Calculated properties

compound & space group & case & theory & remark & result & expt. \\
\hline
GaBiSeO$_6$ & P312 & - & GGA-PBEsol & - & mean atomic volume 12 Å^3/atom & - \\
face-centered cubic Al & - & uniaxially strained by -1.2% along [111] & OFR2 & - & mean atomic volume 16 Å^3/atom & unstrained Al (Fm-3m): volume = 16.60 Å³/atom (diffraction) \\
Ta$_3$ZrSi$_3$GeTe$_4$ & Cm & - & HSE12s & - & calculated E$_{gap}$ 0.0 eV & - \\
IrIn6 & P4/mmm & -3% biaxial strain in the (001) plane & r2SCAN+D3(BJ) & - & calculated E$_{gap}$ 0.0 eV & - \\
LuY$_3$Mg$_2$ & P4/mmm & - & GGA-PBEsol & - & density of electronic states g(E) within roughly 0.2 eV on either side of the Fermi level 1.335 states/eV per atom; polycrystalline shear modulus in the Voigt-Reuss-Hill approximation 21.29 GPa; VRH-averaged elastic modulus E 54.74 GPa; single-crystal elastic constant C11 62.98 GPa; single-crystal elastic constant C12 31.67 GPa; single-crystal elastic constant C13 37.80 GPa & - \\
Pt$_2$Hf$_2$S$_2$Te$_5$Se & Cm & - & HSE & doubtful: it relaxed to a cell whose proportions differ from the given one's by over 8% & formation energy per atom -0.8 eV/atom & - \\
RhTa & P4/nmm & - & r²SCAN & without LO-TO splitting & ω$_{max}$(Γ) 197 1/cm & - \\
InNiAu & F$\bar{4}$3m & lattice fixed to that of AuAgIn & LDA & - & magnetic moment 0.0 Bohr magnetons per atom & - \\
NiCuV & P$\bar{6}$m2 & lattice fixed to that of VPtNi & r2SCAN+rVV10 & doubtful & magnetic moment 0.1 Bohr magnetons per atom & - \\
Hg$_4$CdSe$_4$Te & I$\bar{4}$m2 & - & Stillinger-Weber (force field) & without LO-TO splitting & ω$_{max}$(Γ) 240 1/cm & - \\
AlInSi$_2$ & P4/mmm & - & WC & - & density of electronic states g(E) within roughly 0.2 eV on either side of the Fermi level 0.447 states/eV per atom; mean magnitude of the group velocity on the Fermi surface 9.585 10⁵ m/s & - \\
Ta2O5 & Cmmm & at 6 GPa & AM05 & - & calculated E$_{gap}$ 2.2 eV & Ta2O5 (phase not stated): band gap = 4.0 eV (n-type) \\